Computed values

1. TiAg [I41/amd, no. 141]: PBEsol+DMFT largest long-lived d-shell local moment in the paramagnetic state 0.747 μ_B, largest instantaneous d-electron local moment 1.815 μ_B, quasiparticle mass enhancement 1.665
2. RhSn2 [Cmce], -1% uniaxial strain along [100]: r2SCAN mean atomic volume 20 Å3/atom; vs experiment: unstrained RhSn2 (I4/mcm): volume = 19.25 Å³/atom (diffraction)
3. RbRhS2 [R3m], on the lattice of CsRhS2: HSEsol+SOC computed bandgap energy 2.1 eV
4. IrCuZn6 [Pmm2, no. 25]: PBEsol mean atomic volume 13 Å3/atom
5. Ga4NPAs2 [Pmm2]: SOGGA11 total-energy difference E − E(ordered P-4m2) -6.477 meV per atom
6. La2Mo4O15 [P21/c, no. 14], under biaxial strain of +0.5% in the (001) plane: r2SCAN lattice constant a 9.119 Å, b-axis lattice constant 12.87 Å, unit-cell edge length c 13.98 Å, density ρ 4.804 g cm⁻³, average nearest-neighbor distance 1.819 Å, d_min(Mo–first shell) 1.711 Å; vs experiment: La2Mo4O15 (P21/c): a = 9.036 Å (X-ray and neutron powder diffraction, on the paper's own axes)
7. Sc6NiZn5 [Immm, no. 71]: r2SCAN mean atomic volume 18 Å3/atom
8. Ta6SiC2 [P-6, no. 174]: r2SCAN+rVV10 density of states N(E) averaged over approximately E_F ± 0.2 eV 0.628 states/eV per atom
9. In2Se5 [Cc, no. 9], -3% uniaxial deformation along [100], cell otherwise fixed: HSE06+D3(BJ) computed smallest direct gap 2.101 eV
10. V4CrMo [Cmmm, no. 65]: HISS mean atomic volume 13 Å3/atom
11. ordered Li4Sn0.5Si0.5O4 [Amm2, no. 38]: GW (G0W0 from r2SCAN) computed smallest direct gap 6.422 eV
12. Ca2Pt2Al [Immm], +0.75% uniaxial strain along [001]: PBEsol mean atomic volume 21 Å3/atom
13. NbAl2Co [I4/mmm], spins alternating (110) planes: PBEsol computed bandgap energy 0.0 eV
14. CaNiCl6 [R-3, no. 148]: r2SCAN mean atomic volume 23 Å3/atom
15. ordered Mg0.25Cd0.25Zn0.25Hg0.25Te [Pmm2, no. 25], -1% [010] uniaxial strain: mBJ hole effective mass m_h* harmonically averaged over directions 0.350 m0
16. CuSe2F [C2221, no. 20]: PBEsol mean atomic volume 18 Å3/atom
17. chalcopyrite MgGeP2, P = 3 GPa: DD-RSH-CAM computed bandgap energy 2.0 eV; vs experiment: MgGeP2 (sphalerite, F-43m) at ambient pressure: band gap = 2.0 eV
18. C4H6N2Te2Si [Pmmn], at 1 GPa: GW (G0W0 from HSE06) computed smallest direct gap 5.118 eV
19. NaHg [Cmcm]: PET-OMAD-S (machine-learned potential) mean atomic volume 25 Å3/atom; vs experiment: volume = 25.26 Å³/atom (diffraction)
20. VRh8 [I4/mmm], at 3 GPa: r2SCAN density of states N(E) averaged over approximately E_F ± 0.2 eV 1.002 states/eV per atom
21. HfPdCdAl [F-43m, no. 216]: HISS mean atomic volume 18 Å3/atom
22. YFe2N6 [P6/mmm, no. 191]: PBEsol (remark: doubtful) density of states N(E) averaged over approximately E_F ± 0.2 eV 0.284 states/eV per atom
23. NiAg6Al [P4/mmm, no. 123]: HSE06 computed bandgap energy 0.0 eV
24. Pd2NiPtGe2 [P-4m2, no. 115]: HSE06 computed bandgap energy 0.0 eV
25. Y2Pt [Pnma], +2% biaxial strain in the (100) plane: HSE06 density of states N(E) averaged over approximately E_F ± 0.4 eV 0.725 states/eV per atom
26. ordered Al2S2Te0.5Se0.5 [Cm, no. 8]: PET-MAD-S 1.6+D3(BJ) (machine-learned potential) ΔE_f -1.1 eV/atom
27. SrGe2I6 [C2/m, no. 12], under biaxial strain of +2% in the (001) plane: LDA (remark: doubtful) hole effective mass m_h* harmonically averaged over directions 0.754 m0
28. K4HClBr2 [P2/m, no. 10]: r2SCAN bulk modulus B 16 GPa
29. GaVO4 [P2/c, no. 13]: HSE06 strong-absorption onset (α = 10 μm⁻¹) 3.301 eV, reflectivity at 589 nm 21.26 %, index of refraction n for 589 nm light 2.711, k (589 nm) 0.000, index of refraction n for 193 nm light 2.141, k (193 nm) 1.279
30. CSe2 [Pa-3, no. 205]: rVV10 hole effective mass m_h* harmonically averaged over directions 1.056 m0
31. Cs3CrO8 [I-42m]: HSE06 reflectivity at 589 nm 8.404 %, index of refraction n for 589 nm light 1.817, k (589 nm) 0.000, index of refraction n for 193 nm light 2.354, k (193 nm) 0.661
32. V2RuIrRh8 [C2/m], +1.2% shear strain between [100] and [010]: HSE12s computed bandgap energy 0.0 eV